{"formula": "Zr3ON", "sg": "R-3", "xc": "r2SCAN", "r2SCAN resistivity of a square wire of width 8 nm at 300 K, including any spin-orbit correction [uOhm cm]": 65.6, "Drude transport lifetime τ_tr at T = 300 K [fs]": 6.96, "Ziman resistivity ρ_e-ph at T = 77 K (r²SCAN plus SOC correction, if any) [uOhm cm]": 8.23, "r2SCAN plasma frequency [eV]": 2.98, "(1/ρ)(dρ/dT) of the phonon-limited resistivity at 300 K in r2SCAN with any SOC correction [% per K]": 0.407, "resistivity along the most resistive direction divided by that along the least resistive (r²SCAN, any spin-orbit correction included)": 1.89}
{"formula": "Al9Si2O16(BO3)", "sg": "Cm", "xc": "r²SCAN0", "net magnetization [Bohr magnetons per atom]": 0.0}
{"formula": "wurtzite-stannite copper cadmium germanium sulfide", "xc": "Boltzmann equation in the hybrid HSE06", "coherence (tunnelling) conductivity normalised to total κ_L at 300 K (HSE06 + BTE) [%]": 2.79, "lattice thermal conductivity anisotropy ratio κ_max/κ_min at 300 K (BTE, HSE06)": 1.37, "HSE06 Boltzmann-transport lattice thermal conductivity κ_l along the poorest-conducting direction at 300 K [W/mK]": 3.70, "average phonon linewidth as a percentage of frequency at 300 K from a BTE calculation at the HSE06 level [%]": 3.29, "HSE06 lattice thermal conductivity κ_lat at 300 K, averaged over x, y and z [W/mK]": 4.5}
{"formula": "O4Sn2Ti", "sg": "#135", "xc": "r²SCAN+rVV10", "E_form [eV atom⁻¹]": -2.3}
{"formula": "C2TaTi2", "sg": "#15", "case": "(131)-oriented surface", "xc": "r2SCAN", "workfunction [eV]": 3.9}
{"formula": "MnSb2Ti5", "sg": "#140", "xc": "r2SCAN", "E_form [eV atom⁻¹]": -0.4}
{"formula": "Au3BaBi3", "sg": "#176", "xc": "r²SCAN+rVV10", "volume per atom [Å³ per atom]": 28}
{"formula": "perovskite neodymium scandium oxide", "xc": "HSE06", "κ_lat (a axis, 300 K, HSE06 BTE) [W/mK]": 4.69, "κ_L along b at 300 K (BTE, HSE06) [W/mK]": 4.70, "lattice thermal cond. κ_latt ∥ c (T = 300 K, HSE06, Boltzmann eq.) [W/mK]": 5.51, "phonon mean free path at 50% cumulative lattice thermal conductivity at 300 K (BTE, HSE06) [nm]": 72.5, "average isotopically pure lattice thermal conductivity at 300 K (BTE, HSE06) [W/mK]": 5.00, "four-phonon scattering rate normalized to the total rate for heat-carrying phonons at 300 K (BTE at the HSE06 level) [%]": 9.8}
{"formula": "ZrFe4Al", "sg": "F-43m", "xc": "r2SCAN", "percentage of the positive CTE contribution offset by negative-Grüneisen modes at 300 K (r2SCAN) [%]": 0.00, "fully quasi-harmonic mean linear thermal expansivity at T = 300 K computed with r2SCAN [ppm/K]": 19.1}
{"formula": "kyawthuite (bismuth antimonate)", "xc": "r2SCAN", "ρ_calc [g cm⁻³]": 8.29, "energy relative to the most stable decomposition products [meV/atom]": -72, "atomization energy per atom [eV atom⁻¹]": 4.18}
{"formula": "Hf2Sb3Te", "sg": "#58", "xc": "r²SCAN+rVV10", "E_form [eV atom⁻¹]": -0.5}
{"formula": "Au2Sb2Sr", "sg": "#11", "xc": "r²SCAN+rVV10", "compression modulus [GPa]": 74}
{"formula": "CaFe3O5", "sg": "#63", "xc": "r2SCAN", "largest atom-resolved magnetic moment [μB]": 3.61, "saturation magnetization [T]": 0.00, "energy advantage of parallel spin alignment over the best alternative arrangement [meV per magnetic atom]": -114, "lab value": "ordered moment 4.124 μB (for Fe, 5 K, neutron powder diffraction)"}
{"formula": "CuSY2", "sg": "#63", "xc": "r2SCAN", "electron–phonon coupling constant times mean square phonon energy (r2SCAN, including any spin–orbit correction) [meV²]": 101, "r2SCAN logarithmically averaged phonon energy ħω_log, with the spin-orbit coupling correction if any [meV]": 13.8}
{"formula": "HgSe3Zn2", "sg": "#9", "case": "gap: own, wavelength: 589, thickness: 500", "xc": "r2SCAN", "computed energy of the absorption threshold above the fundamental gap [eV]": 0.04, "computed Kane energy E_P of the lowest direct interband transition [eV]": 6.98, "refractive index at 589 nm": 2.91, "refractive-index anisotropy at 589 nm": 0.051}
{"formula": "Mo3Ta4", "sg": "#12", "xc": "r2SCAN", "ρ_calc [g cm⁻³]": 14.26, "energy relative to the most stable decomposition products [meV/atom]": 2, "atomization energy per atom [eV atom⁻¹]": 7.10, "density of states at the Fermi level [per eV per atom]": 0.64}